Calculations on TiAsTe (Immm) with r2SCAN yield a plasma frequency along the a axis of 2.0 eV, a Drude plasma frequency along b of 1.2 eV and a c-axis plasma frequency of 1.5 eV.

Calculations on BaGe (Cmcm) with r2SCAN yield a plasma frequency along the a axis of 1.8 eV, a Drude plasma frequency along b of 0.79 eV and a c-axis plasma frequency of 2.5 eV.

Calculations on PaPt3 (P63/mmc) with r2SCAN yield an unscreened plasma frequency of 3.4 eV, a root-mean-square Fermi velocity of 0.42 ×10⁶ m/s, a logarithmic moment ω$_{ln}$ of the Eliashberg function of 9.8 meV, a coupling-weighted RMS phonon energy of 11 meV, a λ⟨ω²⟩ of 35 meV² and a phonon energy at which the cumulative electron-phonon coupling λ(ω) reaches half its total of 9.5 meV.

Calculations on δ-HfN with r2SCAN yield an unscreened plasma frequency of 9.3 eV, a root-mean-square Fermi velocity of 1.14 ×10⁶ m/s, a spin-summed Fermi-level DOS of 0.30 per eV per atom, an Eliashberg coupling constant λ of 0.96, a λ$_{tr}$ of 1.32 and a phonon energy at 50% of the integrated transport EPC strength λ$_{tr}$ of 16 meV. Experimentally, HfN (Fm-3m) has a plasma energy of 7.3 eV (film, 295 K, Drude-Lorentz fit to published optical spectra).